Computed values

tetragonal Ta2VC3 [I4/mmm] was studied in WC, where its near-Fermi-level density of states (DOS, window half-width ≈ 0.2 eV) equals 0.395 states/eV per atom.
Within revPBE, the zinc blende tantalum monocarbide (110) surface (6.8 Å thick layer) is found to have a conduction band minimum below the vacuum level of 3.93 eV.
Within r²SCAN, the (010) surface of GeSc2SeTe3 [Imm2] (8.6 Å film) is found to have an ionisation energy of 4.40 eV.
A two-dimensional crystal of tetragonal PbSnO2 [P4mm] (number of layers: 1) was studied in rev-vdW-DF2, where its hole conductivity effective mass (directional harmonic mean) equals 5.880 mₑ.
monoclinic ordered Ta0.25Nb0.75As0.5P0.5 [Cm] was studied in PBE (remark: doubtful: it includes the strain energy of another functional's geometry), where its ΔEf equals -0.81 eV atom⁻¹.
Within rSCAN, hexagonal ordered W0.5Mo0.5SeTe [P-6m2] is found to have a calculated maximum gap around the Fermi energy of 0.804 eV and a calculated ε(lowest unoccupied) − ε(highest occupied) of 0.804 eV.
Within PBEsol, hexagonal PdCo3 [P-6m2] is found to have a unit cell dimension a of 2.569 Å, a lattice parameter c of 8.146 Å, a calculated density of 10.10 g/cm^3, an average nearest-neighbor distance ⟨dNN⟩ of 2.456 Å and a mean nearest-neighbour (NN) distance of palladium for a coordination number of 12 of 2.595 Å.
Within revPBE, triclinic Na2CuAgCo4O8 [P-1] is found to have a calculated energy gap of 0.42 eV.
the α-tin(II) sulfide (010) surface [Pnma] (6.0 Å thick layer) was studied in PBEsol (remark: doubtful: it includes the strain energy of another functional's geometry), where its surface formation energy equals 0.51 J/m^2.
A neutral Ag-on-Cr antisite (site 2 of 2) in AgInCr2O8 [I-4] (24-atom cell) was studied in PBE+U (remark: doubtful), where its total magnetization of the cell equals 1.036 Bohr magnetons and its largest on-site spin moment equals 0.204 Bohr magnetons.
orthorhombic Hf2TiC3 [Immm] was studied in SevenNet-l3i5 (machine-learned potential), where its incompressibility equals 240 GPa.
orthorhombic Al2B2N2AsP [Pmm2] was studied in HSE06 (remark: doubtful: it includes the strain energy of another functional's geometry), where its mixing enthalpy with respect to P-6m2 AlBNAs and P-6m2 AlBNP equals -4.177 meV/atom.
Within PBE, a sheet of TiS2 is found to have an ionisation energy of 5.71 eV.
Within PBEsol, the cubic mercuric telluride (110) surface [F-43m] (11.7 Å thick layer) (remark: doubtful: it includes the strain energy of another functional's geometry) is found to have a surface formation energy of 0.19 J/m^2.
Within r²SCAN, a two-dimensional crystal of α-germanium monoselenide (2 layers thick) is found to have an ionisation energy of 4.69 eV. When GeSe (orthorhombic layered, Pnma) is measured, the ionisation energy is 5.48 eV (XPS).
Within PBE+D3, a neutral As vacancy (V_{As}) in cubic ordered GaAs0.75P0.25 [P-43m] (32-atom simulation cell) (remark: doubtful) is found to have a total magnetization of the cell of 0.135 Bohr magnetons and a largest on-site spin moment of 0.007 Bohr magnetons.